LDA gives TiZrS4 (space group P-3m1) an average volume per atom of 19.2 Å³ per atom.
PET-OMat-S (machine-learned potential) gives AsTe (space group Fm-3m) (biaxially strained by -1% in the (111) plane) an average volume per atom of 25.8 Å³ per atom.
PBE gives KNa2S3 (space group Amm2) an average volume per atom of 25.8 Å³ per atom.
PBE+D3(BJ) gives Cu2HN (space group R3m) an average volume per atom of 9.6 Å³ per atom.
PET-OMat-S (machine-learned potential) predicts that Cr2AlB2 (space group Cmmm) (-1% biaxial strain in the (100) plane) has an average volume per atom of 9.3 Å³ per atom.
PET-OMat-S (machine-learned potential) gives VCaBaO4 (space group I4mm) an average volume per atom of 14.5 Å³ per atom.
r²SCAN gives InBBi2 (space group R3m) an average volume per atom of 27.4 Å³ per atom.
PET-MAD-S 1.6 (machine-learned potential) predicts that ZrSi5N8 (space group I-4) has an average volume per atom of 10.5 Å³ per atom.
PBE predicts that NiS (space group Fm-3m) has an average volume per atom of 13.2 Å³ per atom. As measured, NiS (R3m) has a volume of 13.96 Å³/atom (diffraction).
rigid-ion Morse (force field) predicts that SrCaO2 (space group P4/mmm) has an average volume per atom of 15.3 Å³ per atom.
PET-OMat-S (machine-learned potential) predicts that YLaO3 (space group P3m1) (biaxially strained by -2.4% in the (0001) plane) has an average volume per atom of 14.9 Å³ per atom.
PET-OMat-S (machine-learned potential) predicts that TiPt2NiSi4 (space group Pm) (-1% uniaxial strain along [010]) has an average volume per atom of 14.7 Å³ per atom.
PBE predicts that GaMg3As (space group Pm-3m) has an average volume per atom of 25.7 Å³ per atom.
r2SCAN+D4 gives Ba4Cu2O3Se3 (space group Cm) an average volume per atom of 23.4 Å³ per atom.
PBEsol gives AuCuGa2O4 (space group P-6m2) (at 3 GPa) an average volume per atom of 11.3 Å³ per atom.
PBEsol gives ZrAl2SrO6 (space group P4/mmm) an average volume per atom of 10.0 Å³ per atom.
r²SCAN predicts that Al2SiO5 (space group C2/c) has an average volume per atom of 8.4 Å³ per atom. Experiment gives Al2SiO5 (P-1) a volume of 9.13 Å³/atom (diffraction).
PBE+D3(BJ) predicts that Bi2Te3-type In2Te3 (biaxially strained by +2.4% in the (0001) plane) has an average volume per atom of 30.6 Å³ per atom. When unstrained In2Te3 (F-43m) is measured, the volume is 35.18 Å³/atom (diffraction).
PET-OMat-S (machine-learned potential) gives Cu2CdMgO4 (space group Pm) an average volume per atom of 12.8 Å³ per atom.
PBEsol gives Cu2Li (space group P-3m1) an average volume per atom of 11.8 Å³ per atom.
PBE gives GaCuS2 (space group P3m1) (biaxially strained by -2% in the (10-10) plane) an average volume per atom of 19.1 Å³ per atom. Measurements on unstrained GaCuS2 (I-42d) find a volume of 18.75 Å³/atom (diffraction).
r²SCAN predicts that WMoO6 (space group P4/n) has an average volume per atom of 13.6 Å³ per atom.
r²SCAN gives ScTaC2 (space group R-3m) an average volume per atom of 11.7 Å³ per atom.
MACE-MPA-0 (machine-learned potential) predicts that InNbCSn (space group P3m1) (under 0.5 GPa pressure) has an average volume per atom of 19.9 Å³ per atom.
PBE gives SnSrS3 (space group Amm2) (under 3 GPa pressure) an average volume per atom of 24.2 Å³ per atom.
LDA gives Cd6S3SeTe2 (space group P3m1) (+2% biaxial strain in the (11-20) plane) an average volume per atom of 27.9 Å³ per atom.
MACE-MPA-0 (machine-learned potential) gives PdO2 (space group Fm-3m) an average volume per atom of 10.5 Å³ per atom.
PBE predicts that GaIn3O6 (space group R3) has an average volume per atom of 12.4 Å³ per atom.
rigid-ion Morse (force field) gives MgZnO2 (space group R3m) (at 3 GPa) an average volume per atom of 11.6 Å³ per atom.
PET-OMat-S (machine-learned potential) gives Ga2WHf6 (space group P-62m) an average volume per atom of 20.4 Å³ per atom.
PBEsol predicts that SnGe (space group F-43m) (+1.5% biaxial strain in the (001) plane) has an average volume per atom of 29.0 Å³ per atom.
PET-OMat-S (machine-learned potential) predicts that L10 NiFe (space group P4/mmm) (under uniaxial strain of -3% in the [110] direction) has an average volume per atom of 11.1 Å³ per atom. As measured, unstrained NiFe (P4/mmm) has a volume of 11.49 Å³/atom (diffraction).